{"formula": "Ga4InPSb4", "sg": "I-4, tetragonal", "xc": "GGA-PBEsol", "Hill-averaged shear modulus G_H [GPa]": 31.47, "VRH Young's modulus [GPa]": 79.16, "second-order elastic constant C11 [GPa]": 90.04, "second-order elastic constant C12 [GPa]": 33.28, "second-order elastic constant C13 [GPa]": 39.60}
{"formula": "ZrSn2C3", "sg": "Imm2", "xc": "r²SCAN", "calculated minimum direct band gap [eV]": 1.525}
{"formula": "CdTe3Zn2", "sg": "Cmc21, orthorhombic", "xc": "r²SCAN", "density [g/cm3]": 5.654, "average distance from each atom to its closest neighbor [Å]": 2.680, "lattice parameter a [Å]": 13.25, "b [Å]": 7.653, "lattice parameter c [Å]": 7.252, "mean bond length between the Zn site and its 4 nearest neighbours [Å]": 2.652}
{"formula": "La2Co2NiPtAs4", "sg": "C222", "xc": "MACE-MPA-0 (machine-learned potential)", "formation enthalpy [eV per atom]": -0.78}
{"formula": "marcasite-type As2Ru", "sg": "Pnnm, orthorhombic", "lab value": "band gap = 0.69 eV (powder, temperature-dependent resistivity)", "xc": "PBE0", "remark": "doubtful: the k-points may have missed a band edge, or a crossing of bands", "calculated E_g [eV]": 1.76}
{"formula": "Sc2Cu3Ga", "sg": "R-3m", "xc": "r²SCAN", "lattice parameter a [Å]": 5.076, "lattice parameter c [Å]": 12.31, "density [g/cm3]": 6.354, "average distance from each atom to its closest neighbor [Å]": 2.664}
{"formula": "AtLaS", "sg": "C2/m, monoclinic", "xc": "r²SCAN+D3(BJ)", "mean atomic volume [A^3/atom]": 36.5}
{"formula": "RbCu3S2", "sg": "C2/m", "lab value": "a = 14.813, b = 3.941, c = 8.364 Å (single crystal, 294 K, single-crystal diffraction, on the paper's own axes)", "xc": "HSE", "density [g/cm3]": 4.903, "average distance from each atom to its closest neighbor [Å]": 2.457, "lattice parameter a [Å]": 14.85, "b [Å]": 3.958, "lattice parameter c [Å]": 8.481, "cell angle beta (conventional cell) [°]": 112.4}
{"formula": "Ag3CaGa2", "sg": "Cmmm, orthorhombic", "xc": "PET-OMAD-S (machine-learned potential)", "formation enthalpy [eV per atom]": -0.28}
{"formula": "2H-S2Ta", "sg": "P63/mmc, hexagonal", "case": "-3% equibiaxial strain in (0001)", "lab value": "unstrained S2Ta (2H(a), P63/mmc): a = 3.315, c = 12.1 Å; unstrained S2Ta (hexagonal, P63/mmc): density = 6.86 g/cm³", "xc": "r²SCAN+D3(BJ)", "lattice parameter a [Å]": 3.220, "lattice parameter c [Å]": 12.19, "density [g/cm3]": 7.438, "average distance from each atom to its closest neighbor [Å]": 2.442, "smallest first-neighbour distance of tantalum [Å]": 2.442, "d_max from Ta to its first coordination shell [Å]": 2.442}
{"formula": "In2NiPdTi2Zn2", "sg": "P-4m2, tetragonal", "xc": "HISS", "remark": "without LO-TO splitting", "highest phonon wavenumber at q = 0 (without LO–TO splitting) [cm^-1]": 266}
{"formula": "SbTeY2", "sg": "R-3m, rhombohedral", "xc": "GGA-PBEsol", "mean atomic volume [A^3/atom]": 28.4}